Computed values

DFT-PBEsol gives a sheet of Sb2S3 (+2.25% biaxial strain in its plane) an electron affinity of 4.4 eV.

DFT-PBE gives hexagonal Bi1 I1 In1 Sc1 in P-6m2 (remark: doubtful: it includes the strain energy of another functional's geometry) an energy of formation of -0.5 eV/atom.

DFT-PBEsol gives monoclinic Ge1 Si3 Ti4 in P2/m an energy of formation of -0.6 eV/atom.

DFT-PBEsol gives Cu3In5 in Pm a density of states within about 0.2 eV of the Fermi level of 0.351 states/eV per atom.

DFT-r2SCAN gives TaNb2CP2 in Cm a volume of 15 Å³/atom.

DFT-PBE predicts that hexagonal In7 Li1 in P-6m2 (lattice fixed to that of LiMg7) has a calculated band gap of 0.0 eV.

LAK gives rhombohedral In1 Li1 O2 in R-3m (+0.75% uniaxial deformation along [0001]) a volume of 11 Å³/atom.

DFT-PBE predicts that orthorhombic Cd3 S4 Zn1 in Amm2 (chemically ordered, Ima2) has an energy relative to the P-43m order of 8.364 meV/atom.

DFT-PBEsol gives monoclinic Ge2 N8 Si1 Sn3 in C2/m (uniaxial strain ∥ [001]: +2%, transverse dimensions constant) a mean distance to the nearest neighbour of 1.998 Å, a shortest distance from N to its first shell of neighbours of 1.951 Å and a longest distance from N to its first shell of neighbours of 2.158 Å.

Experiment gives Ti (P63/mmc) a volume of 17.66 Å³/atom (diffraction). MEAM (force field) predicts that omega-phase Ti has a volume of 18 Å³/atom.

DFT-r2SCAN predicts that K2Mg3Ga3 in R3m has a density of states within about 0.2 eV of the Fermi level of 0.278 states/eV per atom.

DFT-PBEsol predicts that tetragonal O6 S1 W1 in P4mm has a volume of 12 Å³/atom.